Computed values

Task: estimate the hybrid DFT (HSE06) result for AgIn₂AsS₂ [I4̄m2] (P = 4 GPa).
Answer: theoretical band gap 0.93 eV

Task: estimate the WC result for the Re-Al-Sn compound ReAlSn [I4mm].
Answer: formation enthalpy -0.04 eV/atom

Q: What does hybrid DFT (HSE06) give for Tl₂SCl₆ [Immm] (with the lattice vectors of K₂SCl₆) (remark: without LO-TO splitting)?
A: The maximum zone-center phonon frequency (no LO-TO splitting) is 339 1/cm.

Task: estimate the DFT (LDA) result for PbZn2HgS4 [I-42m] (remark: doubtful: it includes the strain energy of another functional's geometry).
Answer: PbHg₃S₄–PbZn₃S₄ mixing energy (I4̄2m endmembers as reference) 5.579 meV per atom

Q: What does DFT (r2SCAN) give for Ta2NbC2 [C2/c]?
A: The ρ(300 K) is 19.4 micro-ohm cm.

Task: estimate the hybrid DFT (HSE06) result for ordered Nb₀.₅Ta₀.₅Mo₂ [Cmm2].
Answer: DOS near E_F (about ±0.2 eV) 0.429 states/eV per atom

Task: estimate the DFT (PBEsol) result for the Nb-W compound Nb₂W₅ [R3̄m].
Answer: DOS near E_F (about ±0.2 eV) 0.396 states/eV per atom, isotropic shear modulus μ (Hill approximation) 123.2 GPa, modulus of elasticity (Hill average) 322.3 GPa, C11 441.0 GPa, C12 197.1 GPa and C13 205.6 GPa

Task: estimate the hybrid DFT (HSE06) result for the V-Cu compound VCu₃ [I4/mmm] (with the lattice vectors of VNi₃).
Answer: lowest ω_opt(Γ) (< 0 if imaginary) 220.6 1/cm

Task: estimate the MACE-MPA-0 (machine-learned potential) result for L12 TiNi₃ [Pm3̄m].
Answer: polycrystalline longitudinal elastic wave velocity v_l 6.464 km s⁻¹, transverse acoustic velocity v_T in polycrystalline form 3.498 km s⁻¹ and θ_D from elastic constants 511.1 K

Task: estimate the PET-OMAD-S (machine-learned potential) result for CsRbHgGeSe4 [I-4].
Answer: mean atomic volume 32.7 Å³/atom

Task: estimate the DFT (r2SCAN) result for cobalt nickel silicide (Co₃NiSi₈) [Pm3̄m] (under biaxial strain of +4.5% in the (110) plane).
Answer: DOS near E_F (about ±0.4 eV) 0.291 states/eV per atom, E(ε) − E(0) 44.73 meV per atom and half-trace of the in-plane stress tensor (compression negative) 11.34 GPa

Task: estimate the DFT (r2SCAN) result for GaAl₂BP₄ [P3m1] (remark: without LO-TO splitting).
Answer: maximum zone-center phonon frequency (no LO-TO splitting) 700 1/cm

Q: What does r2SCAN+D3(BJ) give for NbIn2 [P4/mmm]?
A: The mean atomic volume is 21.3 Å³/atom.

Q: What does DFT (r2SCAN) give for the Mg-Co-Ga compound Mg₂Co₃Ga [R3̄m] (+2% biaxial strain parallel to (0001), zero out-of-plane strain) (remark: without LO-TO splitting)?
A: The maximum zone-center phonon frequency (no LO-TO splitting) is 313 1/cm.

Task: estimate the DFT (PBEsol) result for sodium nickel palladium selenide (Na₂NiPd₂Se₄) [Fmmm].
Answer: mean atomic volume 21.5 Å³/atom

Q: What does DFT (PBEsol) give for WGeSi [Fdd2]?
A: The polycrystalline longitudinal elastic wave velocity v_l is 5.557 km s⁻¹, the transverse acoustic velocity v_T in polycrystalline form is 3.015 km s⁻¹ and the θ_D from elastic constants is 414.3 K.

Q: What does DFT (r2SCAN) give for the Rh-Ag compound RhAg₄ [I4/m] (-2.4% uniaxial deformation along [001])?
A: The mean atomic volume is 16.4 Å³/atom.

Q: What does PET-OMat-S (machine-learned potential) give for La₂CuPtAu₂Ge₄ [C222]?
A: The mean atomic volume is 20.2 Å³/atom.

Task: estimate the MACE-MPA-0 (machine-learned potential) result for Ge₄Sn₂SeTe₅ [P3m1].
Answer: isotropic shear modulus μ (Hill approximation) 12.83 GPa, modulus of elasticity (Hill average) 33.47 GPa, C11 65.16 GPa, C12 20.00 GPa, C13 20.28 GPa and C33 27.76 GPa

Q: What does PET-OMat-S (machine-learned potential) give for D019 Ti₃Ga [P6₃/mmc]?
A: The mean atomic volume is 16.4 Å³/atom.
As measured, it has a volume of 16.54 Å³/atom (diffraction).

Q: What does HSEsol give for In4GaN5 [I-4]?
A: The theoretical smallest direct gap is 0.804 eV.
Experiment gives Ga0.2In0.8N (alloy, P63mc) a band gap of 0.98 eV (film, 10 K, photoluminescence).

Task: estimate the DFT (r2SCAN) result for orthorhombic YInO₃ (P = 6 GPa).
Answer: theoretical smallest direct gap 3.663 eV

Q: What does DFT (r2SCAN) give for wurtzite AlSb [P63mc] (-0.75% biaxial strain in the (0001) plane)?
A: The mean atomic volume is 29.2 Å³/atom.
As measured, unstrained AlSb (F-43m) has a volume of 28.86 Å³/atom (diffraction).

Q: What does DD-RSH-CAM give for lutetium tungsten nitride (LuWN₃) [P2₁/m]?
A: The theoretical smallest direct gap is 2.416 eV.